Computed values

## SiBr3 in C2/m
r²SCAN+D3(BJ) results
V/N: 33.5 A^3/atom
experimental value: volume = 33.76 Å³/atom (173 K, diffraction)

## rhombohedral Fe2BiLaO6 in R32, no. 155, at 7.5 GPa
SevenNet-l3i5 (machine-learned potential) results
V/N: 11.7 A^3/atom

## AgScSe2 in I41/amd
MACE-MPA-0 (machine-learned potential) results
V/N: 22.8 A^3/atom

## trigonal SnGe3 in P-3m1, no. 164
DFT (PBEsol) results
V/N: 25.7 A^3/atom

## monoclinic TiHfO4 in C2/m, no. 12, -3% uniaxial strain along [010]
PET-OMAD-S (machine-learned potential) results
V/N: 12.5 A^3/atom

## cubic Na3SbO4 in P-43n, no. 218, +2% biaxial strain in the (111) plane
PET-OMat-S (machine-learned potential) results
V/N: 15.9 A^3/atom
experimental value: unstrained Na3SbO4 (P2/c): volume = 12.21 Å³/atom (diffraction)

## VN in P63/mmc, started as P63/mmc
GFN1-xTB (tight binding) results
V/N: 7.8 A^3/atom
experimental value: VN (Fm-3m): volume = 8.79 Å³/atom (diffraction)

## AuAgO8I2 in R3m
MACE-MPA-0+D3(BJ) (machine-learned potential) results
V/N: 32.6 A^3/atom

## monoclinic Cd3SnSe2Te2 in C2/m, no. 12
DFT (r2SCAN) results
V/N: 26.6 A^3/atom

## Al2NAs in Pmn21, +2% uniaxial strain along [100]
DFT (LDA) results
V/N: 15.1 A^3/atom

## trigonal AlGaCu2O4 in P-3m1, no. 164, +1.2% biaxial strain in the (10-10) plane
LDA+U results
V/N: 10.3 A^3/atom

## monoclinic InSc5N6 in C2/m, no. 12, +1.6% biaxial strain in the (001) plane
DFT (PBE) results
V/N: 12.0 A^3/atom

## trigonal Zn4Mg2SSe5 in P3m1, no. 156, +1.6% biaxial strain in the (0001) plane
DFT (PBE) results
V/N: 24.6 A^3/atom

## hexagonal AgAu in P6_3/mmc, no. 194
PBE+rVV10L results
V/N: 20.9 A^3/atom

## trigonal BaBrI in P3m1, no. 156
rev-vdW-DF2 results
V/N: 45.6 A^3/atom

## orthorhombic PdPt5Ge2Si in Amm2, no. 38, at 9 GPa
PET-OMAD-S (machine-learned potential) results
V/N: 14.2 A^3/atom

## rhombohedral Al2GaYO6 in R32, no. 155, +3% biaxial strain in the (0001) plane
SevenNet-l3i5 (machine-learned potential) results
V/N: 11.0 A^3/atom

## monoclinic VTa3O10 in Pm, no. 6
PET-MAD-S 1.6 (machine-learned potential) results
V/N: 13.4 A^3/atom

## orthorhombic SnZnPAs in I2_12_12_1, no. 24, -1% biaxial strain in the (001) plane
MACE-MPA-0 (machine-learned potential) results
V/N: 24.5 A^3/atom

## hexagonal InB3N4 in P-6m2, no. 187
PBE+D3(BJ) results
V/N: 11.9 A^3/atom

## AuCuSn2 in P-6m2
DFT (PBE) results
V/N: 21.5 A^3/atom

## trigonal VTiBa2S6 in P-3m1, no. 164, +1.5% biaxial strain in the (11-20) plane
CHGNet 0.3.0 (machine-learned potential) results
V/N: 23.2 A^3/atom

## Nb2AlN3 in C2/m
PET-MAD-S 1.6 (machine-learned potential) results
V/N: 10.0 A^3/atom

## Mg7Ti in P-6m2
SevenNet-l3i5 (machine-learned potential) results
V/N: 22.0 A^3/atom